Simulation summary

Within r²SCAN, rosiaite-type lead metaantimonate is found to have a volume per atom of 15 Å3/atom. When it is measured, the volume is 14.49 Å³/atom (diffraction).
Within PBE, Ge5C3 (space group P-43m) (+1% uniaxial strain along [001]) is found to have a volume per atom of 15 Å3/atom.
CdCl2-type magnesium dichloride (under an applied pressure of 2 GPa) was studied in PBE+D3(BJ), where its volume per atom equals 21 Å3/atom. Measurements on MgCl2 (R-3m) at ambient pressure find a volume of 21.88 Å³/atom (diffraction).
Within PBEsol, ordered InTe0.25Se0.25S0.5 (space group Pm, no. 6) is found to have a volume per atom of 26 Å3/atom.
Within SevenNet-l3i5 (machine-learned potential), In3Ag5O4 (space group Pm) is found to have a volume per atom of 19 Å3/atom.
Within SevenNet-0 (machine-learned potential), aluminum orthophosphate (AlPO4) (space group I-4, no. 82) is found to have a volume per atom of 16 Å3/atom. In experiments on AlPO4 (P3121), the volume is 12.86 Å³/atom (diffraction).
ordered Sn0.5Ge0.5 (space group Cm, no. 8) (-0.5% biaxial strain parallel to (001)) was studied in PBE, where its volume per atom equals 24 Å3/atom.
rock-salt mercuric telluride was studied in MS2, where its volume per atom equals 27 Å3/atom. Measurements on HgTe (F-43m) find a volume of 33.85 Å³/atom (diffraction).
hexagonal-diamond germanium (space group P6_3/mmc, no. 194) (-1% [11-20] uniaxial strain) was studied in Tersoff (force field), where its volume per atom equals 22 Å3/atom. Experiment gives unstrained Ge (Fd-3m) a volume of 22.63 Å³/atom (298 K, diffraction).
Pd3Pb2Ge (space group R-3m, no. 166) was studied in r²SCAN, where its volume per atom equals 19 Å3/atom.
vanadium monocarbide (VC) (space group P-6m2, no. 187) was studied in LDA (remark: doubtful), where its volume per atom equals 9 Å3/atom. Measurements on VC (Fm-3m) find a volume of 9.14 Å³/atom (diffraction).
Within r²SCAN, Si7Ge3Sn4 (space group Imm2, no. 44) is found to have a volume per atom of 24 Å3/atom.
BiAgSeTe (space group R3m, no. 160) (+2.4% biaxial strain parallel to (11-20)) was studied in CHGNet 0.3.0 (machine-learned potential), where its volume per atom equals 33 Å3/atom.
Within PET-OMat-S (machine-learned potential), CoFe (space group R-3m) (at 7.5 GPa) is found to have a volume per atom of 10 Å3/atom. As measured, CoFe (Pm-3m) at ambient pressure has a volume of 11.66 Å³/atom (diffraction).
Within PET-OMat-S (machine-learned potential), Ga4AlP5 (space group Imm2) (-1.5% biaxial strain in the (010) plane) is found to have a volume per atom of 20 Å3/atom.
Al2GaP3 (space group Cm, no. 8) (+3% [001] uniaxial strain) was studied in CHGNet 0.3.0 (machine-learned potential), where its volume per atom equals 21 Å3/atom.
Ca3SiGe5 (space group R3, no. 146) (-0.8% biaxial strain parallel to (0001)) was studied in PET-MAD-S 1.6 (machine-learned potential), where its volume per atom equals 22 Å3/atom.
Within PBEsol+U, CuNa3I4 (space group R-3m, no. 166) (under an applied pressure of 1 GPa) is found to have a volume per atom of 29 Å3/atom.
Within PBE, hematite (iron sesquioxide) (+4.5% biaxial strain parallel to (0001)) is found to have a volume per atom of 11 Å3/atom. In the lab, unstrained Fe2O3 (R-3c) shows a volume of 10.09 Å³/atom (diffraction).
NbBa2BiO6 (space group P4/mmm, no. 123) was studied in SevenNet-l3i5 (machine-learned potential), where its volume per atom equals 16 Å3/atom.
InSbSe2Te (space group R3m, no. 160) was studied in SevenNet-0+D3(BJ) (machine-learned potential), where its volume per atom equals 27 Å3/atom.
Within PBEsol, AlTi2O4 (space group Fd-3m, no. 227) (under an applied pressure of 6 GPa) is found to have a volume per atom of 10 Å3/atom.
Within PET-OMat-S (machine-learned potential), InAg (space group P4/mmm, no. 123) (+1% biaxial strain parallel to (100)) is found to have a volume per atom of 21 Å3/atom.
Fe2ZnSr3O6 (space group P4/mmm, no. 123) was studied in PBE, where its volume per atom equals 14 Å3/atom.
Within PBE, L12 Ni3Mn (space group Pm-3m, no. 221) (-0.75% biaxial strain parallel to (001)) is found to have a volume per atom of 11 Å3/atom. As measured, unstrained Ni3Mn (Pm-3m) has a volume of 11.60 Å³/atom (diffraction).
Within WC, ordered Ba0.5Sr0.5TiO3 (space group Cm, no. 8) is found to have a volume per atom of 12 Å3/atom.
Within MACE-MPA-0 (machine-learned potential), V3MnLi2O8 (space group P6_3mc, no. 186) is found to have a volume per atom of 11 Å3/atom.
Within r²SCAN, Zr3Si3N8 (space group P-6, no. 174) is found to have a volume per atom of 14 Å3/atom.
Within PBEsol, potassium yttrium tetrafluoride (KYF4) (space group R-3m, no. 166) (-2.4% [11-20] uniaxial strain) is found to have a volume per atom of 16 Å3/atom. In the lab, unstrained KYF4 (P32) shows a volume of 15.83 Å³/atom (293 K, diffraction).
Within MACE-MPA-0 (machine-learned potential), GaCe3 (space group Pm-3m, no. 221) (under an applied pressure of 2 GPa) is found to have a volume per atom of 24 Å3/atom.
Within r²SCAN, Heusler SnHfRu2 (space group Fm-3m, no. 225) is found to have a volume per atom of 16 Å3/atom.
Within Stillinger-Weber (force field), ordered ZnS0.5Se0.25Te0.25 (space group P3m1, no. 156) (P3m1 ordering, 30% unlike pairs) is found to have a volume per atom of 23 Å3/atom.